First-principles data

V2AgO6 [#2] | DFT (PBEsol) | largest local magnetic moment (spin contribution) 0.421 Bohr magnetons
CsFe2Se3 [Cmcm], (110) surface, 14.8 Å film | HISS | largest local magnetic moment (spin contribution) 3.020 Bohr magnetons
LiFeSiO4 [#7] | WC | largest local magnetic moment (spin contribution) 3.996 Bohr magnetons
CaPS3, Ge substituting for P in a sheet, 1 in 6 | DFT (PBEsol) (remark: doubtful: the cell's symmetry or starting geometry may have kept it from a lower structure) | largest local magnetic moment (spin contribution) 0.095 Bohr magnetons
Ba3Hf2VO9 [#164] | HSE06 hybrid DFT | largest local magnetic moment (spin contribution) 0.870 Bohr magnetons
Cu2CoBr4(101) surface [#121], 9.9-Å-thick slab | HISS | largest local magnetic moment (spin contribution) 2.692 Bohr magnetons
Mg2InCr3S8 [#166] | DFT (PBEsol) (remark: not the ground state) | largest local magnetic moment (spin contribution) 2.778 Bohr magnetons
ZnBi2F12, O substituting for F (site 2 of 6) in a sheet, 8.33% O | HSE06 hybrid DFT (remark: doubtful: two programs disagree under PBEsol) | largest local magnetic moment (spin contribution) 0.920 Bohr magnetons
CsHg2GaSe4, slab cut parallel to the (001) plane, ca. 9 Å thick, in the ordered crystal's own setting, outermost Hg sites occupied by Cu | DFT (PBEsol) | largest local magnetic moment (spin contribution) 0.208 Bohr magnetons
Ca2Ru2O7 [Imma] | r2SCAN meta-GGA | largest local magnetic moment (spin contribution) 1.752 Bohr magnetons
strontium cobalt tungstate [#87] | HSE06 hybrid DFT (remark: not the ground state) | largest local magnetic moment (spin contribution) 2.713 Bohr magnetons; vs observed: Sr2CoWO6 (P21/c): ordered moment 2.35 μB (powder, for Co, 4 K, neutron diffraction)
potassium manganese fluoride, slab cut parallel to the (100) plane, thickness t ≈ 9 Å | HSE06 hybrid DFT (remark: not the ground state) | largest local magnetic moment (spin contribution) 4.446 Bohr magnetons
plutonium oxyfluoride [#129] | DFT (PBEsol) (remark: doubtful: the result may have an error that comes from the set-up or the analysis) | largest local magnetic moment (spin contribution) 4.298 Bohr magnetons
tetragonal hafnium oxide, W substituting for Hf, on 1 of 16 sublattice sites | DFT (PBEsol) (remark: doubtful: two programs disagree under PBEsol) | largest local magnetic moment (spin contribution) 1.069 Bohr magnetons
Ti2Ta2Co [I4/mmm] | optB86b-vdW | largest local magnetic moment (spin contribution) 0.001 Bohr magnetons
BaMnP2S8 [P-3], (11-20) surface, 8.7 Å film | r2SCAN+rVV10 (remark: doubtful: the cell isn't fully relaxed) | largest local magnetic moment (spin contribution) 3.844 Bohr magnetons